InBN2 (space group R3m, rhombohedral) (under 4 GPa pressure) was studied in GGA-PBE, where its cell parameter a equals 3.059 angstrom, its cell parameter along the c axis equals 15.56 angstrom, its density equals 6.070 g/cc, its ⟨d_NN⟩ equals 1.703 angstrom, its shortest bond length from In to its first coordination sphere equals 2.074 angstrom and its largest In–ligand distance in the first coordination shell equals 2.125 angstrom.
TmSb (space group Fm-3m, cubic) was studied in GGA-PBE, where its cell parameter a equals 6.241 angstrom, its density equals 7.945 g/cc, its ⟨d_NN⟩ equals 3.120 angstrom and its d_min(Tm–any atom) equals 3.120 angstrom. In the lab, it shows a = 6.19 Å (diffraction).
Within r²SCAN, HfMo3N4 (space group P-3m1, trigonal) (ε_biax = -3% in the (0001) plane) is found to have a cell parameter a of 2.814 angstrom, a cell parameter along the c axis of 11.64 angstrom, a density of 10.86 g/cc, a ⟨d_NN⟩ of 2.167 angstrom, a shortest bond length from Mo to its first coordination sphere of 2.155 angstrom and a largest Mo–ligand distance in the first coordination shell of 2.176 angstrom.
Co3PdB2 (space group Fmm2, orthorhombic) (uniaxial [001] strain of +1.5%) was studied in GGA-PBEsol, where its cell parameter a equals 4.286 angstrom, its lattice constant b equals 7.160 angstrom, its cell parameter along the c axis equals 7.215 angstrom, its density equals 9.144 g/cc, its ⟨d_NN⟩ equals 2.147 angstrom and its shortest bond length from Co to its first coordination sphere equals 2.133 angstrom.
YCo5 (space group P6/mmm) (-0.5% biaxial strain in the (0001) plane) was studied in GGA-PBEsol, where its cell parameter a equals 4.803 angstrom, its cell parameter along the c axis equals 3.910 angstrom, its density equals 8.156 g/cc, its ⟨d_NN⟩ equals 2.459 angstrom, its shortest bond length from Y to its first coordination sphere equals 2.773 angstrom and its largest Y–ligand distance in the first coordination shell equals 3.096 angstrom. Experiment gives unstrained YCo5 (hexagonal, P6/mmm) a density of 7.59 g/cm³. Experiment gives unstrained YCo5 (CaCu5 type, P6/mmm) a = 4.935, c = 3.955 Å.
Within PBE+U, AgCuV2O6 (space group Cmcm, orthorhombic) is found to have a cell parameter a of 7.411 angstrom, a lattice constant b of 7.683 angstrom and a cell parameter along the c axis of 7.398 angstrom.
Li2TaNbO6 (space group C2, monoclinic) (ε_biax = +1.5% in the (001) plane) was studied in GGA-PBE, where its cell parameter a equals 5.175 angstrom, its lattice constant b equals 9.869 angstrom, its cell parameter along the c axis equals 5.168 angstrom, its density equals 4.887 g/cc, its ⟨d_NN⟩ equals 1.980 angstrom and its shortest bond length from Ta to its first coordination sphere equals 1.967 angstrom.
Within rev-vdW-DF2, InAgO (space group Pma2, orthorhombic) (uniaxial [010] strain of -0.8%) is found to have a cell parameter a of 6.916 angstrom, a lattice constant b of 3.986 angstrom, a cell parameter along the c axis of 8.313 angstrom, a density of 6.918 g/cc, a ⟨d_NN⟩ of 2.149 angstrom and a shortest bond length from In to its first coordination sphere of 2.164 angstrom.
Within GGA-PBE, Ru5Pt3Ag2 (space group Cmmm, orthorhombic) is found to have a cell parameter a of 3.875 angstrom, a lattice constant b of 19.43 angstrom, a cell parameter along the c axis of 3.998 angstrom, a density of 14.41 g/cc and a ⟨d_NN⟩ of 2.710 angstrom.
Within r²SCAN+rVV10, PbHf4C3Ge2 (space group R3m, rhombohedral) (under 6 GPa pressure) is found to have a cell parameter a of 3.389 angstrom, a cell parameter along the c axis of 55.76 angstrom, a density of 9.901 g/cc, a ⟨d_NN⟩ of 2.273 angstrom and an average distance from the Hf site to its first coordination shell of 2.283 angstrom.
YScN2 (space group C2/m, monoclinic) was studied in GGA-PBE, where its cell parameter a equals 11.06 angstrom, its lattice constant b equals 3.339 angstrom, its cell parameter along the c axis equals 5.799 angstrom, its density equals 5.098 g/cc, its ⟨d_NN⟩ equals 2.304 angstrom and its lattice parameter β (conventional cell) equals 100.1 degrees.
Within GGA-PBEsol, InGaAl2P4 (space group Cm, monoclinic) (ε_biax = -3% in the (001) plane) is found to have a cell parameter a of 12.66 angstrom, a lattice constant b of 3.815 angstrom, a cell parameter along the c axis of 6.954 angstrom, a density of 3.624 g/cc, a ⟨d_NN⟩ of 2.348 angstrom and a shortest bond length from Ga to its first coordination sphere of 2.313 angstrom.
Within PBE+U, YHgV3O8 (space group Cmc21) is found to have a cell parameter a of 6.138 angstrom, a lattice constant b of 10.61 angstrom and a cell parameter along the c axis of 10.38 angstrom.
Pt3Zn3Sn2 (space group Pmm2, orthorhombic) (uniaxial [100] strain of -2.4%) was studied in GGA-PBEsol, where its cell parameter a equals 3.968 angstrom, its lattice constant b equals 5.752 angstrom, its density equals 12.45 g/cc, its ⟨d_NN⟩ equals 2.630 angstrom, its shortest bond length from Sn to its first coordination sphere equals 2.780 angstrom and its average transverse strain equals 1.435 %.
Within GGA-PBEsol, Ba2FeWO6 (space group Fm-3m, cubic) is found to have a cell parameter a of 8.077 angstrom, a density of 7.694 g/cc and a ⟨d_NN⟩ of 2.143 angstrom. Experiment gives it a = 8.135 Å (diffraction).
ordered PbSe0.5Te0.5 (space group P4/mmm, tetragonal) was studied in GGA-PBEsol, where its cell parameter a equals 4.445 angstrom, its cell parameter along the c axis equals 6.287 angstrom, its density equals 8.302 g/cc and its ⟨d_NN⟩ equals 3.143 angstrom.
Within GGA-PBEsol, AgInSn (space group Imm2, orthorhombic) is found to have a cell parameter a of 3.050 angstrom, a lattice constant b of 4.068 angstrom, a cell parameter along the c axis of 10.86 angstrom, a density of 8.410 g/cc and a ⟨d_NN⟩ of 3.025 angstrom.
Within GGA-PBEsol, SrCd2PSb (space group P3m1) is found to have a cell parameter a of 4.513 angstrom, a cell parameter along the c axis of 7.488 angstrom, a density of 5.849 g/cc and a ⟨d_NN⟩ of 2.816 angstrom.
WMoSe2Te2 (space group P-6m2, hexagonal) was studied in r²SCAN+D3(BJ), where its cell parameter a equals 3.416 angstrom, its cell parameter along the c axis equals 13.56 angstrom, its density equals 8.400 g/cc, its ⟨d_NN⟩ equals 2.628 angstrom, its shortest bond length from Se to its first coordination sphere equals 2.553 angstrom and its largest Se–ligand distance in the first coordination shell equals 2.553 angstrom.
Within GGA-PBE, CoNiAl (space group I4mm, tetragonal) (uniaxial [110] strain of +1.5%) is found to have a cell parameter a of 2.869 angstrom, a cell parameter along the c axis of 8.519 angstrom, a density of 6.850 g/cc, a ⟨d_NN⟩ of 2.461 angstrom, a shortest bond length from Al to its first coordination sphere of 2.459 angstrom and a largest Al–ligand distance in the first coordination shell of 2.480 angstrom.
Within rVV10, GeSc2Te4 (space group R-3m, rhombohedral) is found to have a cell parameter a of 4.208 angstrom, a cell parameter along the c axis of 41.23 angstrom, a density of 5.301 g/cc and a ⟨d_NN⟩ of 2.934 angstrom.
Within GGA-PBEsol, Mo2CoNiSi2 (space group R-3m, rhombohedral) (ε_biax = -1% in the (0001) plane) is found to have a cell parameter a of 3.935 angstrom, a cell parameter along the c axis of 18.95 angstrom, a density of 7.169 g/cc, a ⟨d_NN⟩ of 2.388 angstrom, a shortest bond length from Co to its first coordination sphere of 2.390 angstrom and a largest Co–ligand distance in the first coordination shell of 2.399 angstrom.
Within GGA-PBE, HfSiC2 (space group R3m, rhombohedral) is found to have a cell parameter a of 3.311 angstrom, a cell parameter along the c axis of 16.80 angstrom, a density of 7.201 g/cc and a ⟨d_NN⟩ of 1.976 angstrom.
Within GGA-PBEsol, In4PAsSb2 (space group Cm) (+2% biaxial strain in the (001) plane) is found to have a cell parameter a of 15.00 angstrom, a lattice constant b of 4.508 angstrom, a cell parameter along the c axis of 7.538 angstrom, a density of 5.371 g/cc, a ⟨d_NN⟩ of 2.662 angstrom and a shortest bond length from In to its first coordination sphere of 2.570 angstrom.